{"formula": "ordered Ba0.5Sr1.5MgAs2", "sg": "Cm", "case": "uniaxial [001] strain of +0.75%", "xc": "DFT-PBEsol", "remark": "doubtful", "ε_s": 16.2}
{"formula": "Heusler TiCu2In", "xc": "r2SCAN-L", "mean atomic volume [Å^3/atom]": 15.1, "experimental value": "volume = 15.05 Å³/atom (diffraction)"}
{"formula": "Al2Sn2Se3S", "sg": "Fmm2", "case": "-3% uniaxial strain along [010]", "xc": "DFT-r2SCAN", "first-shell Se bond distance (max.) [angstrom]": 2.428, "average strain perpendicular to the loading direction [%]": 0.925}
{"formula": "Ti2MoC", "sg": "C2/m", "xc": "MACE-MPA-0 (machine-learned potential)", "G_H [GPa]": 60.03, "aggregate Young's modulus Y (VRH) [GPa]": 161.6, "Voigt-Reuss-Hill Poisson ratio ν_VRH": 0.346, "speed of sound (longitudinal, polycrystalline) [km s⁻¹]": 6.329, "transverse elastic wave velocity in the polycrystal [km s⁻¹]": 3.069, "θ_D from elastic constants [K]": 433.7}
{"formula": "SrMgAgSn2", "sg": "I-4m2", "case": "uniaxial [001] strain of +1.5%", "xc": "SevenNet-l3i5 (machine-learned potential)", "remark": "without LO-TO splitting", "top zone-centre optical mode [cm⁻¹]": 202}
{"formula": "Ca3NbN3", "sg": "Cmcm", "xc": "SCAN", "remark": "doubtful: it includes the strain energy of another functional's geometry", "enthalpy of formation [eV per atom]": -1.20}
{"formula": "alpha-rhombohedral B", "xc": "DD-RSH-CAM", "computed minimum direct band gap [eV]": 2.520, "experimental value": "B (amorphous): smallest direct gap = 1.38 eV (film, from spectral dependence of imaginary permittivity, optical constants)"}
{"formula": "LaMnSbO6", "sg": "P312", "case": "(10-10) biaxial strain, ε_∥ = -3%, ε_⊥ = 0", "xc": "mTASK", "net spin moment [μB/atom]": 0.33}
{"formula": "Sc3AgZn3Si2", "sg": "P-62m", "xc": "PET-MAD-S 1.6 (machine-learned potential)", "G_H [GPa]": 58.21, "aggregate Young's modulus Y (VRH) [GPa]": 144.8, "second-order elastic constant C11 [GPa]": 153.7, "second-order elastic constant C12 [GPa]": 45.05, "second-order elastic constant C13 [GPa]": 73.32, "second-order elastic constant C33 [GPa]": 162.3}
{"formula": "HfFeIrIn", "sg": "F-43m", "xc": "vdW-DF", "computed VBM–CBM gap [eV]": 0.00}
{"formula": "FeGa2Al6", "sg": "P-62m", "xc": "AM05", "DOS within ~0.2 eV of E_F [states/eV per atom]": 0.307, "near-E_F spin polarization [%]": 10.81, "max. atomic spin moment m_s [μ_B]": 0.437}
{"formula": "gamma-Ge3N4", "xc": "AM05", "remark": "doubtful: it includes the strain energy of another functional's geometry", "E − E(P63/m) [meV atom⁻¹]": 20.37}